{"compound": "ZnOsAs₂", "space_group": "R3m", "method": "DFT (PBEsol)", "ΔH_f [eV/atom]": 0.41}
{"compound": "Ag₅PS₄Cl₂", "space_group": "Amm2", "system": "ε_biax = +0.8% in the (010) plane", "method": "HSE06@PBE", "calculated minimum direct band gap [eV]": 2.820}
{"compound": "GeBi₄Te₇", "space_group": "P-3m1", "method": "rev-vdW-DF2", "lattice constant a [Å]": 4.390, "cell parameter along the c axis [Å]": 23.98, "mass density [g/cc]": 7.476, "avg. NN distance r_NN [Å]": 3.083, "measured": "a = 4.352, c = 23.925 Å (hexagonal), density = 7.61 g/cm³ (hexagonal)"}
{"compound": "ordered Ge₂.₅Si₀.₅N₄", "space_group": "F-43m", "method": "DFT (PBE)", "calculated VBM–CBM gap [eV]": 1.92}
{"compound": "Fe₅Ni₂", "space_group": "C2/m", "system": "ε_biax = +2.4% in the (001) plane", "method": "DFT (PBE)", "lattice constant a [Å]": 17.19, "cell parameter along the b axis [Å]": 4.030, "cell parameter along the c axis [Å]": 2.448, "mass density [g/cc]": 7.915, "avg. NN distance r_NN [Å]": 2.448, "minimum first-shell coordination distance d_min of Fe [Å]": 2.448}
{"compound": "B2 RuTa", "space_group": "Pm-3m", "method": "DFT (PBE)", "density of states within about 0.2 eV of the Fermi energy [states/eV per atom]": 1.556, "mean Fermi speed [10⁵ m/s]": 3.011}
{"compound": "TiNbO₄", "space_group": "I-4m2", "system": "ε_biax = +1.6% in the (001) plane", "method": "PW91", "total magnetic moment per atom [Bohr magnetons per atom]": 0.10}
{"compound": "Fe₃Ni₃C₂", "space_group": "C2", "system": "uniaxial strain ∥ [001]: -4.5%, transverse dimensions constant", "method": "DFT (PBEsol)", "avg. NN distance r_NN [Å]": 1.856, "minimum first-shell coordination distance d_min of Fe [Å]": 1.854, "longest Fe bond length in the first coordination shell [Å]": 1.863}
{"compound": "TiMoAl₆", "space_group": "Cmmm", "method": "WC", "density of states within about 0.2 eV of the Fermi energy [states/eV per atom]": 0.255}
{"compound": "Ga₂AlPSb₂", "space_group": "Imm2", "method": "rSCAN", "conduction-band effective mass [m_e]": 0.06}
{"compound": "AlB₅N₆", "space_group": "P3m1", "method": "PET-MAD-S 1.6 (machine-learned potential)", "remark": "doubtful: it includes the strain energy of another functional's geometry", "ΔH_f [eV/atom]": -0.96}
{"compound": "KYAu₁₀", "space_group": "P6/mmm", "method": "DFT (PBEsol)", "ΔH_f [eV/atom]": -0.26}
{"compound": "HfCoGa₅", "space_group": "P4/mmm", "method": "DFT (PBE)", "density of states within about 0.2 eV of the Fermi energy [states/eV per atom]": 0.374}
{"compound": "LiCuBr₂", "system": "2D sheet, in-plane uniaxial ε = +1%, ⊥ shortest lattice translation", "method": "HSE06+D3(BJ)", "remark": "doubtful: the reference from which the result counts may be unsound", "electron affinity [eV]": 2.71}
{"compound": "MnFe₂Pt₃Ni₆", "space_group": "Pmm2", "system": "ε_biax = +2.4% in the (100) plane", "method": "DFT (PBEsol)", "lattice constant a [Å]": 3.526, "cell parameter along the b axis [Å]": 3.741, "cell parameter along the c axis [Å]": 11.12, "mass density [g/cc]": 12.50, "avg. NN distance r_NN [Å]": 2.510, "minimum first-shell coordination distance d_min of Fe [Å]": 2.436}
{"compound": "AuAg₁₂In₃", "space_group": "Pmmm", "system": "+0.8% [010] uniaxial strain", "method": "DFT (r2SCAN)", "density of states within about 0.4 eV of the Fermi energy [states/eV per atom]": 0.278, "strain-induced change in total energy [meV atom⁻¹]": 0.265, "uniaxial stress (tension positive) [GPa]": 0.647}
{"compound": "cubic BaZrO3", "space_group": "Pm-3m", "system": "+1.6% biaxial strain in the (110) plane", "method": "DFT (LDA)", "remark": "without LO-TO splitting", "highest optical phonon frequency at Γ [1/cm]": 515, "measured": "unstrained BaZrO3 (cubic perovskite, Pm-3m): highest zone-centre phonon = 516 cm⁻¹ (single crystal, infrared reflectivity with Kramers-Kronig analysis)"}
{"compound": "Mn₃Fe₃GaGe", "space_group": "P4mm", "method": "MACE-MPA-0 (machine-learned potential)", "average volume per atom [Å³ per atom]": 12.4}
{"compound": "TiVCN", "space_group": "P4/mmm", "method": "DFT (PBEsol)", "density of states within about 0.2 eV of the Fermi energy [states/eV per atom]": 0.502, "mean Fermi speed [10⁵ m/s]": 4.947, "G_H [GPa]": 216.2, "VRH-averaged elastic modulus E [GPa]": 526.1, "elastic constant C11 [GPa]": 606.7, "elastic constant C12 [GPa]": 224.6}
{"compound": "ordered Hf₀.₅Zr₀.₅C", "space_group": "R-3m", "method": "DFT (PBE)", "average volume per atom [Å³ per atom]": 12.8}
{"compound": "GeSiN2O", "space_group": "P21", "system": "+2.25% biaxial strain in the (100) plane, other dimensions held", "method": "DFT (PBE)", "calculated minimum direct band gap [eV]": 3.149}
{"compound": "GaSc4Al2N7", "space_group": "I4mm", "method": "DFT (PBE)", "lattice constant a [Å]": 3.129, "cell parameter along the c axis [Å]": 30.18, "mass density [g/cc]": 4.514, "avg. NN distance r_NN [Å]": 2.075, "minimum first-shell coordination distance d_min of N [Å]": 1.963, "longest N bond length in the first coordination shell [Å]": 2.363}
{"compound": "rock-salt niobium carbide", "method": "DFT (PBE)", "average volume per atom [Å³ per atom]": 11.4, "measured": "volume = 11.16 Å³/atom (diffraction)"}
{"compound": "NaLaSn₂O₆", "space_group": "I-42m", "method": "DFT (r2SCAN)", "ΔH_f [eV/atom]": -2.37}